Task: estimate the EAM (force field) result for hexagonal close-packed Mg (+0.75% [11$\bar{2}$0] uniaxial strain).
Answer: volume per atom 22.9 Å3/atom
In experiments on unstrained Mg (P63/mmc), the volume is 23.79 Å³/atom (diffraction).

Q: What does GGA-PBE give for tetragonal Mn$_6$RuPtN$_2$ (space group P4/mmm) (under biaxial strain of -2% in the (110) plane) (remark: doubtful)?
A: The volume per atom is 11.4 Å3/atom.

Task: estimate the non-SCC DFTB (tight binding) result for β-Si3N4 (space group P63/m).
Answer: volume per atom 10.5 Å3/atom
Experiment gives it a volume of 10.40 Å³/atom (295 K, diffraction).

Q: What does PET-OMat-S (machine-learned potential) give for ZrCu (space group Pm-3m)?
A: The volume per atom is 17.4 Å3/atom.

Q: What does SevenNet-l3i5 (machine-learned potential) give for cubic Na$_2$O (space group Pn$\bar{3}$m)?
A: The volume per atom is 21.7 Å3/atom.
In experiments on Na2O (Fm-3m), the volume is 14.25 Å³/atom (diffraction).

Task: estimate the rigid-ion Morse (force field) result for orthorhombic Al$_2$GeO$_5$ (space group Pnma).
Answer: volume per atom 10.6 Å3/atom

Task: estimate the SevenNet-0 (machine-learned potential) result for HfTi3N4 (space group C2/m) (+1.2% biaxial strain in the (100) plane).
Answer: volume per atom 10.3 Å3/atom

Task: estimate the GGA-PBE result for trigonal SiC (space group P3m1).
Answer: volume per atom 10.5 Å3/atom
In the lab, SiC (R3m) shows a volume of 10.33 Å³/atom (diffraction).